[PBE+D4] monoclinic Al4BAs4Sb in No. 8: formation energy from the elements = -0.17 eV/atom
[PBEsol] monoclinic CuHf2 in No. 12: formation energy from the elements = -0.08 eV/atom
[PBEsol] monoclinic SnHf2SiO8 in No. 6: formation energy from the elements = -2.87 eV/atom
[PET-OMat-S (machine-learned potential)] triclinic Y2InGa9N12 in No. 1: formation energy from the elements = -0.56 eV/atom
[PET-MAD-S 1.6 (machine-learned potential)] orthorhombic SnGeSi14 in No. 38: formation energy from the elements = 0.04 eV/atom
[PET-OMat-S (machine-learned potential)] TiVSi2 in Immm: formation energy from the elements = -0.42 eV/atom
[PBE+D3(BJ)] Bi2Sb2SeTe5 in C2/m: formation energy from the elements = -0.20 eV/atom
[PBE] orthorhombic Ti3CoPd2Ge3 in No. 38: formation energy from the elements = -0.64 eV/atom
[PBEsol] Co2FeAl in P4/mmm (remark: doubtful: it includes the strain energy of another functional's geometry): formation energy from the elements = -0.31 eV/atom; vs experiment: Co2FeAl (alloy, Pm-3m): formation enthalpy = -90 kJ/mol (298 K, high-temperature direct synthesis calorimetry)
[PW91] monoclinic InGa5P3Sb3 in No. 6: formation energy from the elements = -0.23 eV/atom
[r2SCAN] cubic RhTe2 in No. 205: formation energy from the elements = -0.44 eV/atom
[PBE] monoclinic Mg2SnSiN4 in No. 7 (remark: doubtful: it includes the strain energy of another functional's geometry): formation energy from the elements = -0.63 eV/atom
[MACE-MPA-0 (machine-learned potential)] Zr4Se4TeS3, two-dimensional (2D) nanosheet: formation energy from the elements = -1.35 eV/atom
[MACE-MPA-0 (machine-learned potential)] rhombohedral MgZnSn2O6 in No. 146: formation energy from the elements = -1.96 eV/atom
[PBE] tetragonal YLuN2 in No. 123 (remark: doubtful: it includes the strain energy of another functional's geometry): formation energy from the elements = -1.78 eV/atom
[PBEsol] monoclinic TiVSiGe in No. 8: formation energy from the elements = -0.42 eV/atom